Calculated properties

Q: What does LAK give for GdVO4 (I41/amd) (remark: in its own antiferromagnetic order)?
A: The total magnetic moment per atom is 0.00 μ_B/atom.

Task: estimate the r2SCAN+rVV10 result for alpha-dicobalt silicide.
Answer: lattice parameter a 4.836 Å, unit-cell edge length b 3.698 Å and length of lattice vector c 6.951 Å
Experimentally, it has a = 4.906, b = 3.729, c = 7.09 Å (powder, Guinier X-ray diffraction, on the paper's own axes).

Task: estimate the r²SCAN result for orthorhombic Pd(IO3)2 (palladium iodate) (Pbca, no. 61).
Answer: cohesive energy per atom 2.93 eV atom⁻¹

Q: What does HSEsol give for HfB2O5 (P21/c)?
A: The bulk elastic modulus is 250 GPa.
Measurements on HfB2O5 (P21/c) find a bulk modulus of 223 GPa (single crystal, synchrotron single-crystal X-ray diffraction in a diamond anvil cell).

Task: estimate the r2SCANh result for spinel tricobalt tetrasulfide.
Answer: ΔEf -0.60 eV atom⁻¹
As measured, Co3S4 (Fd-3m) has a formation enthalpy of -359.2 kJ/mol (298 K).

Task: estimate the HSE06+D3 result for wolframite-type indium niobate.
Answer: calculated smallest direct band-gap energy Eg,dir 5.10 eV

Q: What does DFT-LDA give for tetragonal LaC2 (I4/mmm)?
A: The average volume per atom is 16.1 Å³/atom.
When LaC2 (I4/mmm) is measured, the volume is 16.95 Å³/atom (diffraction).

Task: estimate the PBE+D3 result for pyrite-type manganese diselenide (remark: D3 may have made this false).
Answer: average volume per atom 18.6 Å³/atom
Measurements on it find a volume of 22.02 Å³/atom (diffraction).

Q: What does HSEsol give for orthorhombic palladium diselenide (remark: the highest polar mode's)?
A: The ωTO(Γ) is 274 cm^-1.

Task: estimate the revTPSS result for YbB6 (Pm-3m).
Answer: average volume per atom 9.8 Å³/atom

Q: What does HSE06+D3 give for triclinic Rb2In2(Te4O10)(TeO3)2 (P-1, no. 2)?
A: The calculated smallest direct band-gap energy Eg,dir is 4.43 eV.

Task: estimate the rVV10 result for L21 Pd2TiSn.
Answer: average volume per atom 17.2 Å³/atom